According to DFT (r2SCAN), Fe3As in Cmcm, no. 63 has a V/N of 13.0 A^3/atom.

According to DFT (r2SCAN), Ti3H in P-3m1, no. 164 has a V/N of 13.6 A^3/atom.

At the DFT (r2SCAN) level, HfNi15Cu14H16 in P4, no. 75 shows a V/N of 8.1 A^3/atom.

According to r²SCAN+rVV10, Rb2Zn6O7 in Pnnm, no. 58 has a V/N of 13.2 A^3/atom.

According to DFT (r2SCAN), MnP-type CoP has a V/N of 11.3 A^3/atom. As measured, it has a volume of 11.66 Å³/atom (diffraction).

According to r²SCAN+rVV10, Si4CS6 in F-43m, no. 216 has a V/N of 19.2 A^3/atom.

According to r²SCAN+U, La12Cu11CoO36 in P-1, no. 2 has a V/N of 11.5 A^3/atom.

According to r²SCAN+rVV10, CsLa2Te3 in P63/mmc has a V/N of 39.3 A^3/atom.

At the DFT (r2SCAN) level, Sc5Hf6N12 in Cmcm shows a V/N of 11.7 A^3/atom.

At the DFT (r2SCAN) level, Y3Mn2Co4 in I41/amd, no. 141 shows a V/N of 16.4 A^3/atom.

According to DFT (r2SCAN), LaMoSbO6 in P-421m, no. 113 has a V/N of 15.8 A^3/atom.

According to r²SCAN+rVV10, ordered TlCd0.5Zn0.5F3 in P2/c, no. 13 has a V/N of 15.8 A^3/atom.

At the r²SCAN+rVV10 level, Ag2SiTeO6 in R3, no. 146 shows a V/N of 12.1 A^3/atom.

At the DFT (r2SCAN) level, Ge9Te4S16 in I-4, no. 82 shows a V/N of 26.6 A^3/atom.

At the DFT (r2SCAN) level, Ba4CuNiTi2O12 in Cm, no. 8 shows a V/N of 13.1 A^3/atom.

According to DFT (r2SCAN), NaLiTlMgSbSe4 in P63mc has a V/N of 25.4 A^3/atom.

According to DFT (r2SCAN), Sc3CdB4Sb2 in P-3m1 has a V/N of 16.4 A^3/atom.

According to hybrid DFT (HSE06), Cu7Mo3O15(ClO4)(OH) in P1, no. 1 has a V/N of 13.5 A^3/atom.

According to DFT (r2SCAN), BaPa2O6 in C2/m, no. 12 has a V/N of 14.7 A^3/atom.

At the r²SCAN+rVV10 level, KSc4Zr4Nb2C9F2 in R-3m, no. 166 shows a V/N of 12.9 A^3/atom.

According to DFT (r2SCAN), KTh2S4 in P21/m has a V/N of 32.6 A^3/atom.

At the r²SCAN+U level, SmAg7Mn7InF48 in P1, no. 1 shows a V/N of 13.2 A^3/atom.

At the DFT (r2SCAN) level, Be2P2O7 in Pnma shows a V/N of 11.0 A^3/atom.

According to DFT (r2SCAN), Ti36N43 in R3 has a V/N of 10.2 A^3/atom.

At the HSEsol level, Na2Mg3Zn3Be4Sc2Se14 in Pm shows a V/N of 20.7 A^3/atom.

According to r²SCAN+rVV10, BiNi5S4 in P4/mmm, no. 123 has a V/N of 14.4 A^3/atom.

According to hybrid DFT (HSE06), MgCd2BeS4 in C2221, no. 20 has a V/N of 22.4 A^3/atom.

According to DFT (r2SCAN), KHf2S4 in Pmmn, no. 59 has a V/N of 25.3 A^3/atom.

At the hybrid DFT (HSE06) level, Ga7Ti8IrO28 in P1, no. 1 shows a V/N of 12.5 A^3/atom.

At the DFT (r2SCAN) level, Pd25Ge9 in P-3, no. 147 shows a V/N of 14.9 A^3/atom.

According to DFT (r2SCAN), α-PdBi2 in C2/m has a V/N of 25.7 A^3/atom. Experiment gives it a volume of 24.95 Å³/atom (diffraction).

At the r²SCAN+rVV10 level, PbHg6Cd11Se6S12 in P1 shows a V/N of 26.7 A^3/atom.